First-principles data

Q: What does r²SCAN give for YLaMg4 (F-43m) (-4.5% biaxial strain in the (110) plane)?
A: The volume is 25.6 Å³ per atom.

Q: What does r2SCAN+rVV10 give for CoZr5 (P4/mmm)?
A: The volume is 20.5 Å³ per atom.

Task: estimate the PET-MAD-S 1.6 (machine-learned potential) result for ordered PbS0.25Se0.75 (Pmmm).
Answer: volume 28.9 Å³ per atom

Task: estimate the GGA-PBEsol result for InCd2Sc3La3Mg3 (Imm2).
Answer: volume 25.6 Å³ per atom

Task: estimate the PET-MAD-S 1.6 (machine-learned potential) result for Al2In2PAs3 (P3m1).
Answer: volume 24.9 Å³ per atom

In the lab, BeO (P63mc) shows a volume of 6.90 Å³/atom (diffraction).
Task: estimate the HSE result for BeO (I4/m).
Answer: volume 7.9 Å³ per atom

Q: What does optB88-vdW give for PdGeS3 (C2/m)?
A: The volume is 21.8 Å³ per atom.

Task: estimate the r²SCAN result for Ni3Pd3Ge2Si (P-62m).
Answer: volume 13.0 Å³ per atom

Q: What does HSE give for Ba4As2HBr (R-3m)?
A: The volume is 35.9 Å³ per atom.

Task: estimate the GGA-PBEsol result for InCuNO (Pmc21).
Answer: volume 13.3 Å³ per atom

Q: What does PET-MAD-S 1.6 (machine-learned potential) give for Al5W (P6322)?
A: The volume is 15.1 Å³ per atom.

Task: estimate the r2SCAN+SOC result for ZrMo3Ga2C2 (P3m1).
Answer: volume 14.0 Å³ per atom

Q: What does r2SCAN+SOC give for WTi2 (I4/mmm) (+1.5% biaxial strain in the (001) plane)?
A: The volume is 16.7 Å³ per atom.

In experiments on Sn2Ir (Fm-3m), the volume is 21.22 Å³/atom (diffraction).
Task: estimate the r²SCAN result for Sn2Ir (I4/mcm).
Answer: volume 19.9 Å³ per atom

Measurements on AuO2F6 (P-1) at ambient pressure find a volume of 13.06 Å³/atom (diffraction).
Task: estimate the r2SCAN+D3(BJ)-ATM result for AuO2F6 (P-1) (at 1 GPa).
Answer: volume 12.5 Å³ per atom

Q: What does CHGNet 0.3.0+D3(BJ) (machine-learned potential) give for CdCa2SO6 (R-3)?
A: The volume is 11.5 Å³ per atom.

Q: What does GGA-PBEsol give for Zn3Ca2O5 (R-3m)?
A: The volume is 11.1 Å³ per atom.

Q: What does r²SCAN give for TlHg2LiSe2S2 (C2)?
A: The volume is 26.6 Å³ per atom.

Task: estimate the r2SCAN-L result for Ni2Ga (I4/mcm) (at 8 GPa).
Answer: volume 11.7 Å³ per atom

Q: What does HSE12s give for MoTaSi4C6 (P3m1)?
A: The volume is 11.3 Å³ per atom.

Q: What does SCAN give for NaCuC2 (P4/mmm)?
A: The volume is 16.9 Å³ per atom.

Q: What does GGA-PBEsol give for InAgAuPd (Pmmm)?
A: The volume is 17.0 Å³ per atom.

Q: What does r²SCAN give for AgIrHf2 (P4/mmm) (remark: doubtful)?
A: The volume is 18.3 Å³ per atom.

Q: What does GGA-PBEsol give for PdRb2SSe (Imm2)?
A: The volume is 27.1 Å³ per atom.